Calculations on PtTe [P6_3/mmc, hexagonal] with GGA-PBEsol yield a lowest optical phonon at the zone centre (negative if imaginary) of 40.12 cm⁻¹.

Calculations on Zr6Ti4MgAg [I4/mmm] with PET-MAD-S 1.6 (machine-learned potential) (remark: doubtful: it relaxed to a cell whose proportions differ from the given one's by over 8%) yield a lowest optical phonon at the zone centre (negative if imaginary) of 71.55 cm⁻¹.

Calculations on VRuCuZn [F-43m] with GGA-PBEsol yield a lowest optical phonon at the zone centre (negative if imaginary) of 164.3 cm⁻¹.

With GGA-PBEsol, we obtain for RbMgAuSe2 [P2/c] (remark: doubtful: it relaxed to a cell whose proportions differ from the given one's by over 8%) a lowest optical phonon at the zone centre (negative if imaginary) of 27.99 cm⁻¹, a mean electronic relative permittivity of 5.433 and a long-wavelength refractive index (mean over directions) of 2.331.

With HSE, we obtain for Cs3S2Se2Ta [Fmm2, orthorhombic] (+2% biaxial strain in the (001) plane) a lowest optical phonon at the zone centre (negative if imaginary) of 30.73 cm⁻¹.

Calculations on MgO4Os [Pnc2, orthorhombic] with r²SCAN (remark: doubtful) yield a lowest optical phonon at the zone centre (negative if imaginary) of 165.3 cm⁻¹.

With LDA, we obtain for hydrogen chloride (HCl) [P6_3mc, hexagonal] a lowest optical phonon at the zone centre (negative if imaginary) of -305.4 cm⁻¹.

With GGA-PBEsol, we obtain for MgScSe2 [R-3m] a lowest optical phonon at the zone centre (negative if imaginary) of 134.3 cm⁻¹, a resistivity from phonons at 300 K (in the basal plane) of 36.73 μΩ cm, a resistivity from phonons at 300 K (along c) of 50.78 μΩ cm, an electron-phonon coupling constant λ of 0.361 and an electrons' mean free path at 300 K of 4.470 nm.

Calculations on CaGa6Pd [P4/mmm, tetragonal] (on the lattice of CaPdAl6) with r²SCAN yield a lowest optical phonon at the zone centre (negative if imaginary) of 60.50 cm⁻¹.

Calculations on C4Si3W [Amm2, orthorhombic] (-1.5% biaxial strain in the (001) plane) with r²SCAN yield a lowest optical phonon at the zone centre (negative if imaginary) of 143.5 cm⁻¹.

Calculations on TaAs [I41md] (+1% uniaxial strain along [001]) with r²SCAN yield a lowest optical phonon at the zone centre (negative if imaginary) of 123.4 cm⁻¹.

Calculations on 2H-tungsten diselenide [P6_3/mmc, hexagonal] with rev-vdW-DF2 yield a lowest optical phonon at the zone centre (negative if imaginary) of 22.32 cm⁻¹, a mean lattice thermal conductivity at 300 K of 34.91 W/(m K), a lattice thermal conductivity across the c axis at 300 K of 51.02 W/(m K), a lattice thermal conductivity along the c axis at 300 K of 2.711 W/(m K) and a mean lattice thermal conductivity at 300 K with a single isotope of each element of 37.38 W/(m K). When WSe2 (P63/mmc) is measured, the thermal conductivity is 40 W/(m K) (in the basal plane, 295 K, time-domain thermoreflectance) and the thermal conductivity is 2 W/(m K) (along c, bulk).

Calculations on fluorine (F) [R-3m, rhombohedral] with rVV10 yield a lowest optical phonon at the zone centre (negative if imaginary) of 64.48 cm⁻¹.

Calculations on BePbSb2 [I-42d, tetragonal] (+1% biaxial strain in the (100) plane) with r²SCAN yield a lowest optical phonon at the zone centre (negative if imaginary) of 45.30 cm⁻¹.

With GGA-PBEsol, we obtain for GeHf2Te3 [P-3m1, trigonal] a lowest optical phonon at the zone centre (negative if imaginary) of 36.05 cm⁻¹.

With PBEsol+D3, we obtain for K4H2ClBr [P2/m] a lowest optical phonon at the zone centre (negative if imaginary) of 51.20 cm⁻¹.

Calculations on BrCaCsI3K [Imm2, orthorhombic] with r²SCAN yield a lowest optical phonon at the zone centre (negative if imaginary) of -39.54 cm⁻¹.

With SevenNet-0 (machine-learned potential), we obtain for ordered InAs0.8Sb0.2 [R3m, rhombohedral] a lowest optical phonon at the zone centre (negative if imaginary) of 26.05 cm⁻¹.

With r²SCAN, we obtain for SrSb2HfO6 [R3] a lowest optical phonon at the zone centre (negative if imaginary) of 53.13 cm⁻¹.

With GGA-PBEsol, we obtain for AlAsB5P5 [Pm, monoclinic] (+1% uniaxial strain along [010]) a lowest optical phonon at the zone centre (negative if imaginary) of 29.32 cm⁻¹.

Calculations on omega-phase titanium (+1.5% uniaxial strain along [0001], other dimensions held) with r²SCAN yield a lowest optical phonon at the zone centre (negative if imaginary) of 146.1 cm⁻¹.

Calculations on SnPSe [Immm] with PET-OMat-S (machine-learned potential) yield a lowest optical phonon at the zone centre (negative if imaginary) of -54.75 cm⁻¹.

Calculations on N2PRb [Fd-3m, cubic] with GGA-PBEsol yield a lowest optical phonon at the zone centre (negative if imaginary) of -115.6 cm⁻¹, a mean electronic relative permittivity of 4.569, a long-wavelength refractive index (mean over directions) of 2.138 and a birefringence (extraordinary less ordinary index) of 0.000.

With GGA-PBEsol, we obtain for FN2Sr2 [C2/c, monoclinic] a lowest optical phonon at the zone centre (negative if imaginary) of 102.9 cm⁻¹.